First-principles data

Crystal, Symmetry, System, measured, Functional, Remark, Result
tetragonal AgGa4Y2Zn3, #115, "Cd_Zn center (4-fold site), site fraction 1/12", -, r²SCAN+D3(BJ), -, energy of substitution 0.27 eV
LiAuP2, C2/m, "(010) surface, 11.3 Å film", -, DFT-LDA, -, calculated E_gap 0.00 eV
tetragonal Au2GaLaZn, #119, "(100) surface plane, 6.5 Å thick film", -, r2SCAN meta-GGA, -, γ_surf 1.11 J/m2
trigonal NbS3Se5W3, #156, "Cl_S center (site 1 of 3), site fraction 1/9", -, r²SCAN+D3(BJ), -, "unit cell dimension a 3.291 Å; lattice parameter c 25.25 Å; doped-site bond distance d_avg, averaged over the 3 nearest neighbours 2.521 Å; atomic volume change ΔΩ/Ω0 -0.565 %"
ilmenite-type zinc tin trioxide, -, "(10-11) surface plane, 8.7 Å thick film", -, r²SCAN+D3(BJ)-ATM, -, γ_surf 2.03 J/m2
Ti2RhNiSb2, R3m, "(11-20) surface, 8.4 Å film", -, DFT-LDA, -, density of states N(E) averaged over approximately EF ± 0.2 eV 0.703 states/eV per atom
tetragonal Ir2Ni, #139, "(001) surface plane, 21.6 Å thick film", -, DFT (PBEsol), -, vacuum work function 5.74 eV
zircon-type lutetium vanadate, -, "In_Lu center, site fraction 1/6", undoped LuVO4 (I41/amd): band gap = 3.8 eV (single crystal), DD-r²SCANH, -, calculated largest energy gap near the Fermi level 5.487 eV; calculated highest occupied to lowest unoccupied eigenvalue gap 5.487 eV
triclinic Bi2Br7Rb, #2, "(110) surface plane, 12.7 Å thick film", -, HSE06 hybrid DFT, -, electron affinity (EA) 3.04 eV
orthorhombic CaCu2In, #51, "(001) surface plane, 7.2 Å thick film", -, MGGAC, -, density of states N(E) averaged over approximately EF ± 0.2 eV 0.685 states/eV per atom
orthorhombic CuIn2La, #63, "(110) surface plane, 8.3 Å thick film", -, rMS-RPBEl, doubtful: it includes the strain energy of another functional's geometry, γ_surf 0.97 J/m2
MgLaCuZn, F-43m, "(110) surface, 4.9 Å film", -, HSE06 hybrid DFT, -, density of states N(E) averaged over approximately EF ± 0.2 eV 0.330 states/eV per atom
monoclinic zinc diarsenide, -, "(001) surface plane, 11.7 Å thick film", -, HSE06 hybrid DFT, -, average nearest-neighbor distance 2.400 Å; film thickness measured between the outermost atomic centers 10.90 Å; shortest interatomic distance 2.272 Å
CaMg6Gd, P-6m2, -, -, DFT (PBEsol), -, calculated E_gap 0.00 eV
RhPt4Al5, P4/m, "neutral Al vacancy (14-fold site), 30-atom cell", -, DFT (PBEsol), -, density of states N(E) averaged over approximately EF ± 0.4 eV 0.440 states/eV per atom
tetragonal Al3La2Pt4Sn, #115, "La_Al^{0} center (4-fold site), 30-site supercell", -, r2SCAN meta-GGA, -, "avg. 1NN radial relaxation around the defect (+ outward, − inward) 0.236 Å; largest host-atom relaxation distance 0.247 Å"
ScMn6Ge6, P6/mmm, -, "ordered moment = 1.94 μB (for Mn, 300 K, neutron powder diffraction)", HSE03, -, density of states N(E) averaged over approximately EF ± 0.4 eV 0.494 states/eV per atom; spin polarization near the Fermi level -40.89 %; highest spin moment of any atom 3.376 μB
tetragonal Cd4F6O, #137, "H_F center (site 1 of 2), site fraction 1/24", -, SevenNet-0 (machine-learned potential), -, energy of substitution 4.17 eV
hexagonal BaBiCu, #187, "(11-20) surface plane, 9.3 Å thick film", -, HISS, -, IP 3.53 eV
orthorhombic AlGa5N6, #21, "N_i^{0} center, 24-atom supercell, referenced to the pure elements", -, SevenNet-0 (machine-learned potential), -, E_f 3.40 eV
Ti5Ge, C2/m, "Ta substituting for Ti (site 1 of 3), 1 in 30", -, DFT (PBEsol), -, energy of substitution 0.56 eV
trigonal Al3Cu8Ru, #156, "V_Al^{0} center (next to 5 Cu and 3 Ru), 48-atom supercell, referenced to the pure elements", -, rMS-RPBEl, doubtful: it includes the strain energy of another functional's geometry, E_f 2.11 eV
orthorhombic Nb12PtSn3, #47, "V_Nb^{0} center (site 5 of 5), 32-site supercell", -, DFT (PBEsol), -, density of states N(E) averaged over approximately EF ± 0.4 eV 0.990 states/eV per atom
monoclinic FeS4V2, #12, -, -, PBEsol+SOC, -, magnetic moment 0.37 μ_B/atom